Calculated properties

Crystal, Symmetry, System, expt., Functional, Remark, Result
Cl9Nb2S4Tl5, Immm, "Sn replacing Tl (Sn(Tl)) (6-fold site), 1/10 substitution", -, DFT-r2SCAN, -, substitution energy E_sub 1.85 eV
pyrite-type MgO2, -, -, "MgO2 (Pa-3): optical gap = 4.41 eV (nanostructure, UV-Vis absorption)", MN12-SX, -, calculated max. energy gap near EF 6.819 eV; calculated HOMO-LUMO energy gap ΔEHL 6.819 eV
Ga3V, I4/mmm, "Hg replacing Ga (Hg(Ga)) (site 2 of 2), 1/27 substitution", -, vdW-DF3-opt2, -, average DOS within approximately ±0.4 eV of the Fermi level 0.350 states/eV per atom
Ag5Au4In, C2/m, -, -, DFT-PBEsol, -, compression modulus 134 GPa
Cu7FeIn2Mg2, Pm, distant dopant pair, -, r²SCAN+rVV10, doubtful: it includes the strain energy of another functional's geometry, binding energy Eb of the defect pair (negative for attraction) 0.069 eV
CsCl-type AlIr, -, "Pb replacing Ir (Pb(Ir)), 1/16 substitution", -, DFT-PBEsol, -, average DOS within approximately ±0.4 eV of the Fermi level 0.352 states/eV per atom
Hg3SSe2, Cc, -, -, Stillinger-Weber (force field), -, cell volume per atom 27.1 A^3/atom
C2In3La9, P-3m1, -, -, DFT-r2SCAN, -, average DOS within approximately ±0.4 eV of the Fermi level 0.756 states/eV per atom
scheelite-type BaMoO4, I41/a, -, -, HSE06+BSE, -, lowest direct exciton binding energy 2.053 eV; energy of the first bright exciton 3.975 eV; n_BSE(589 nm) 1.939
half-Heusler AsLiZn, -, "neutral As monovacancy (V(As)), 48 atoms per supercell", -, DFT-r2SCAN, -, average nearest-neighbor outward relaxation at the defect site -0.133 angstrom; maximum host-atom displacement Δr_max 0.369 angstrom
TiPt2Al, P4/mmm, "(110) surface, 6.0 Å film", -, r²SCAN+SOC, doubtful: it includes the strain energy of another functional's geometry, surface energy σ 1.85 J/m2
Ca4LaSe5, I4/mmm, -, -, SOGGA, doubtful: it includes the strain energy of another functional's geometry, formation enthalpy -1.96 eV/atom
SnVW4, Amm2, -, -, DFT-r2SCAN, -, cell volume per atom 16.1 A^3/atom
S3Se3Sn4Te2, Pm, "As replacing S (As(S)) (site 3 of 3), 1/6 substitution", -, HSE06+D3(BJ), -, average DOS within approximately ±0.4 eV of the Fermi level 0.147 states/eV per atom
BaLa3, -, "(11-20)-oriented film, t ≈ 11 Å, outermost Ba atoms replaced with Eu", -, DFT-PBEsol, -, average distance from each atom to its closest neighbor 3.533 angstrom; vertical height h between the lowest and highest atoms 10.22 angstrom; dNN between a substituted site and the rest of the film 3.811 angstrom
Sc8Ta, I4/mmm, "neutral H at an interstitial site (H(i)), 27 atoms per supercell", -, r²SCAN+SOC, -, average DOS within approximately ±0.4 eV of the Fermi level 1.359 states/eV per atom
Sc5Ga2Sn, Fmmm, -, -, DFT (LDA), -, average DOS within approximately ±0.4 eV of the Fermi level 1.141 states/eV per atom
Hf3Rh2Ta, P4/mmm, "(110)-oriented surface, film thickness 4.6 Å", -, optB88-vdW, -, average DOS within approximately ±0.2 eV of the Fermi level 0.868 states/eV per atom
Ca3Mg4, P63/m, "(10-10)-oriented surface, film thickness 8.1 Å", -, AM05, -, calculated E_gap 0.00 eV
Ni2SnZr, P63/mmc, "(11-20)-oriented surface, film thickness 10.6 Å", -, HISS, doubtful: it includes the strain energy of another functional's geometry, surface energy σ 1.97 J/m2
RhCu3, I4/mmm, "(100) surface, 3.7 Å film", -, vdW-DF3-opt1, -, calculated E_gap 0.00 eV
O3U, P212121, "(100)-oriented surface, film thickness 13.0 Å", bulk O3U (phase not stated): band gap = 2.3 eV, r²SCAN+rVV10, -, calculated E_gap 1.99 eV
Ge2PtS2Te2, -, "neutral Ge-on-Pt antisite defect (Ge(Pt)) in a sheet, 35 atoms per supercell", -, DFT-r2SCAN, -, vertical height h between the lowest and highest atoms 6.091 angstrom; average nearest-neighbor outward relaxation at the defect site 0.083 angstrom; maximum host-atom displacement Δr_max 0.110 angstrom
delta-GaSe, P63mc, "2D sheet, 3-layer", -, r²SCAN+D3(BJ), -, cleaving energy 0.26 J/m2